DFT results

[r²SCAN] Sb3O4F (Pc), treated as non-magnetic: atomic volume = 16.8 Å^3/atom
[HSE] orthorhombic AgInS2: atomic volume = 24.8 Å^3/atom; vs measured: volume 24.22 Å³/atom (diffraction)
[HSE06+D3] Ba3Sc2O5I2 (I4/mmm): atomic volume = 20.1 Å^3/atom
[r2SCAN+rVV10] yttrium indium telluride (YInTe2) (R-3m): atomic volume = 33.2 Å^3/atom